[r²SCAN] dysprosium gold silicide (DyAu2Si) (Pnma): atomic volume = 19.0 Å^3/atom
[r2SCAN+rVV10] C4Cd3N8Tl2 (C2/m): atomic volume = 15.3 Å^3/atom
[r²SCAN] sodium lithium scandium sulfide (Na4Li2Sc4S9) (P3m1), no spin: atomic volume = 19.7 Å^3/atom
[r2SCAN+rVV10] cesium silver titanium sulfide (Cs2Ag2TiS4) (P4_2/mcm): atomic volume = 27.2 Å^3/atom; vs expt.: volume = 27.35 Å³/atom (153 K, diffraction)
[r2SCAN+rVV10] LiMn4P3 (I-4m2): atomic volume = 17.9 Å^3/atom
[r²SCAN] tungsten cobalt boride (W3CoB3) (Cmcm): atomic volume = 10.2 Å^3/atom; vs expt.: volume = 10.24 Å³/atom (diffraction)
[PBE] Ba2NiTeO6 (R-3m): atomic volume = 14.4 Å^3/atom; vs expt.: volume = 13.87 Å³/atom (diffraction)
[r2SCAN+rVV10] potassium indium tin sulfide (KInSnS4) (P2_1/m): atomic volume = 26.3 Å^3/atom